Simulation summary

Crystal, Symmetry, Functional, Result, experiment
YBaON, "Pca2_1, #29", r2SCAN+SOC, valence-band spin splitting 5 meV; SOC-induced conduction-band spin splitting 0.00 meV, -
CdInPuCl6, P-31c, r2SCAN+U, J_s 0.20 T, -
AlZn2Au3, "Cmmm, #65", r²SCAN, width of the hyperbolic region 0.00 eV; average interband ε₂ between 800 and 2500 nm 22, -
La6Cu5Al, Cmmm, r²SCAN, D(E_F) 0.74 per eV per atom, -
In3Ga2F9, R-3c, r²SCAN, In-site V_zz -4.90 ×10²¹ V/m²; (V_xx − V_yy)/V_zz at the In site 0.99; modulus of the indium nuclear quadrupole coupling e²Qq/h 91.5 MHz; In NQR frequency ν_NQR (highest line) 14.0 MHz; Ga-site V_zz 1.47 ×10²¹ V/m²; (V_xx − V_yy)/V_zz at the Ga site 0.00, -
TaMnCa2O6, "P2_1/m, #11", r2SCAN+U, linear pressure coefficient of E_g -16.5 meV/GPa; computed hydrostatic deformation potential of the gap (dE_g/dlnV) 2.59 eV; computed derivative of the smallest direct gap with respect to ln V 2.52 eV; d ln M/d ln V 0.27; bulk modulus under hydrostatic loading 157 GPa, -
Ni15CrGe4, "P4/mmm, #123", r²SCAN, Cr-site V_zz 1.87 ×10²¹ V/m²; (V_xx − V_yy)/V_zz at the Cr site 0.00; modulus of the chromium nuclear quadrupole coupling e²Qq/h 6.78 MHz; Cr NQR frequency ν_NQR (highest line) 3.39 MHz, -
Ni5As4, "C2/m, #12", r²SCAN, ħω_p 3.93 eV; RMS Fermi velocity 3.97 ×10⁵ m/s; electrical resistivity times electron MFP 13.6 ×10⁻¹⁶ Ω m²; min. plasma freq. 3.22 eV; maximum plasma frequency 4.56 eV; figure of merit ρλ along the optimal transport axis 10.6 ×10⁻¹⁶ Ω m², -
Zr2Pd3Au2, C2/m, r²SCAN, worst-axis ρ_0λ 29.6 ×10⁻¹⁶ Ω m², -
HfCuRbSe3, "P2_1/m, #11", r2SCAN+rVV10, energy above the ground-state hull 0.0 meV per atom; cohesion energy 4.59 eV/atom; ρ_calc 6.11 g/cc; E_form (SOC) -1.293 eV/atom, -
RuCs3Cl7, "P4/mbm, #127", r2SCAN+rVV10, average Bader volume of Cs 37.9 Å^3; average Bader volume of Ru 12.3 Å^3; average Bader volume of Cl 31.3 Å^3, -
C4H10Hg2O6P2, P21/c, r2SCAN+rVV10, P-site V_zz 3.53 ×10²¹ V/m²; (V_xx − V_yy)/V_zz at the P site 0.56, -
PtMg, "P4/mmm, #123", r²SCAN, formation energy per atom -0.89 eV/atom, "PtMg (P213): formation enthalpy -157 kJ/mol (give or take 0.022, at 298 K, by solution calorimetry)"
C4H8Br2N4, "P2_1/c, #14", r2SCAN+rVV10, hole effective mass m_h* at 2° from the (100) normal 17 m_e; hole effective mass along the b axis 43 m_e, -
ZnGdRbSe3, "Cmcm, #63", r2SCAN+rVV10, minimum zinc–selenium bond distance d_min 2.42 Å; minimum gadolinium–selenium bond distance d_min 2.89 Å; minimum rubidium–selenium bond distance d_min 3.44 Å, -
RbGdZnTe3, Cmcm, r2SCAN+rVV10, m_e* 2.80 m_e, -